formula & space group & case & functional & remark & result & observed \\
\hline
As2 S11 Se3 & P-1, triclinic & -1.6% uniaxial strain along [001] & PBE+D3(BJ) & - & lattice parameter a 7.766 Å; lattice parameter b 9.573 Å; unit-cell edge length c 10.90 Å; ρ 3.462 g/cm^3; average nearest-neighbor distance 2.197 Å; shortest bond length from As to its first coordination sphere 2.137 Å & - \\
Al3 As5 Ga2 & R3m, rhombohedral & - & DFT-LDA & - & speed of sound (shear waves, polycrystal) 3.103 km/s; θD^el 364.7 K & - \\
Cr1 Nb1 Se2 & P-6m2, hexagonal & - & RPBE & not the ground state & net magnetization 1.05 μB per atom & - \\
SnFeGe & Ima2 & spins ferromagnetic & r²SCAN & doubtful: it includes the strain energy of another functional's geometry & E_f 0.16 eV atom⁻¹ & - \\
As1 Fe1 S1 Y1 & P4/nmm, tetragonal & spins alternating (110) planes & SCAN & - & D(E) averaged from about 0.4 eV below to about 0.4 eV above EF 0.232 states/eV per atom; maximum spin magnetic moment on a single atom 2.741 μB & - \\
Al2O3 (aluminium oxide) & R3m, rhombohedral & +2.4% uniaxial strain along [0001] & GGA-PBE & - & volume 9.5 Å³ per atom & unstrained Al2O3 (R-3c): volume = 8.53 Å³/atom (diffraction) \\
C2 Nb1 Ta1 & P4/mmm, tetragonal & - & GGA-PBEsol & - & E_f -0.66 eV atom⁻¹ & - \\
CuBr2 & C2/m & +1.6% biaxial strain in the (001) plane & r²SCAN+D3(BJ) & - & volume 25.1 Å³ per atom & unstrained CuBr2 (C2/m): volume = 25.58 Å³/atom (293 K, diffraction) \\
Co1 Fe2 Pd1 & Pmmm, orthorhombic & - & MACE-MPA-0 (machine-learned potential) & - & bulk modulus K 172 GPa & - \\
titania-II & Pbcn, orthorhombic & - & GGA-PBE & - & calculated electronic band gap 2.58 eV & TiO2 (Pbcn): band gap = 3.18 eV (powder, nanostructure, valence-loss EELS and UV-VIS diffuse reflectance) \\
N2 Nb1 Ta1 & Pmmn, orthorhombic & at 10 GPa & GGA-PBE & - & volume 10.5 Å³ per atom & - \\
Mo1 Se8 W3 & Imm2, orthorhombic & -0.5% biaxial strain in the (001) plane & PBE+D3(BJ) & - & hole effective mass (harmonic mean over directions) 0.853 m_e; E(ε) − E(0) 0.500 meV/atom; mean in-plane normal stress in the tension-positive convention -0.722 GPa & - \\